DFT results

## CaInAlSe4 in I-4
r²SCAN results
volume: 29.4 Å³/atom

## rhombohedral MgCd$_4$Se$_5$ in R3m, -1.2% biaxial strain parallel to (0001)
r²SCAN+D3(BJ)-ATM results
volume: 27.6 Å³/atom

## orthorhombic CsCuSe in Cmcm, under uniaxial strain of -2.4% in the [100] direction
MACE-MPA-0+D3(BJ) (machine-learned potential) results
volume: 35.0 Å³/atom

## chalcopyrite CuAlS2 in I-42d
HSE results
volume: 18.7 Å³/atom
lab value: volume 18.38 Å³/atom (diffraction)

## trigonal Nb$_2$TiSiC$_4$ in P3m1, under uniaxial strain of +1.6% in the [11-20] direction
r²SCAN+SOC results
volume: 13.0 Å³/atom

## Ag2CrInO4 in C2/m
GGA-PBEsol results
remark: not the ground state
volume: 13.1 Å³/atom

## orthorhombic MgZn$_2$Ge$_3$ in Cmmm
PBEsol+D3(BJ) results
volume: 16.6 Å³/atom

## tetragonal Cs$_2$SbOF$_5$ in I4mm
r²SCAN results
volume: 21.8 Å³/atom

## chalcostibite copper antimony disulfide, under uniaxial strain of -0.5% in the [001] direction
r²SCAN results
volume: 20.9 Å³/atom
lab value: unstrained CuSbS2 (Pnma): volume 20.70 Å³/atom (diffraction)

## monoclinic SbBiTeSe$_2$ in Cm
PET-MAD-S 1.6+D3(BJ) (machine-learned potential) results
volume: 30.2 Å³/atom

## rhombohedral InGa$_2$B$_2$P$_5$ in R3m, at 1.5 gigapascals
PET-MAD-S 1.6 (machine-learned potential) results
volume: 17.3 Å³/atom

## trigonal SrLaCu$_2$As$_2$ in P-3m1
r²SCAN results
volume: 21.9 Å³/atom

## Mg3Zn3S2Te4 in P1
GGA-PBEsol results
volume: 26.9 Å³/atom

## orthorhombic Be$_2$CdS$_2$Se in Cmc2$_1$
r²SCAN results
volume: 18.3 Å³/atom

## cubic Ba₂IrZnO₆ in Fm3̄m, 6 GPa
HSE results
remark: not the ground state
volume: 12.7 Å³/atom

## tetragonal Fe$_3$Ni$_4$Ga in P4/mmm
SevenNet-0 (machine-learned potential) results
volume: 11.6 Å³/atom